Simulation summary

Within r²SCAN, FO<sub>3</sub>Ti<sub>2</sub> (space group P4/mmm) is found to have a volume per atom of 10.5 Å3/atom. NaCe2N3 (space group Immm) was studied in r²SCAN, where its volume per atom equals 15.6 Å3/atom. Within r²SCAN, AsPd<sub>2</sub> (space group Fm-3m) is found to have a volume per atom of 16.9 Å3/atom. When AsPd2 (Cmc21) is measured, the volume is 14.98 Å³/atom (diffraction). Within r²SCAN, AsCsO<sub>6</sub>W (space group Fddd) is found to have a volume per atom of 16.7 Å3/atom. Within r²SCAN, Au<sub>4</sub>LaSr (space group Imm2) is found to have a volume per atom of 24.9 Å3/atom. Within HSE, KLuSe<sub>3</sub>Zn (space group Cmcm) is found to have a volume per atom of 27.3 Å3/atom. Ge<sub>6</sub>Rh<sub>7</sub>Yb<sub>4</sub> (space group Im-3m) was studied in r²SCAN, where its volume per atom equals 17.0 Å3/atom. As measured, Ge6Rh7Yb4 (Im-3m) has a volume of 16.53 Å³/atom (diffraction). CuO<sub>3</sub>RbTe (space group P2<sub>1</sub>/m) was studied in r²SCAN, where its volume per atom equals 19.5 Å3/atom. Ca4Ga3Te (space group Cmcm) was studied in r²SCAN, where its volume per atom equals 28.1 Å3/atom. CaHO<sub>4</sub>V (space group Cm) was studied in r²SCAN, where its volume per atom equals 11.3 Å3/atom. Te<sub>3</sub>Ti (space group P2<sub>1</sub>/m) (non-spin-polarized) was studied in r2SCAN+rVV10, where its volume per atom equals 27.2 Å3/atom. Within r²SCAN, LuNi<sub>2</sub>Zr<sub>3</sub> (space group Cmmm) is found to have a volume per atom of 19.0 Å3/atom. Cs<sub>2</sub>F<sub>5</sub>Ga (space group P4/mmm) was studied in r²SCAN, where its volume per atom equals 21.6 Å3/atom. LiInSi2As4 (space group I-4) was studied in r2SCANh, where its volume per atom equals 22.7 Å3/atom. KAsSe2 (space group Ama2) was studied in r2SCAN+rVV10, where its volume per atom equals 33.4 Å3/atom. Experiment gives KAsSe2 (P1) a volume of 30.79 Å³/atom (diffraction). AsNa<sub>3</sub>Te<sub>3</sub> (space group R3m) was studied in r²SCAN, where its volume per atom equals 33.9 Å3/atom.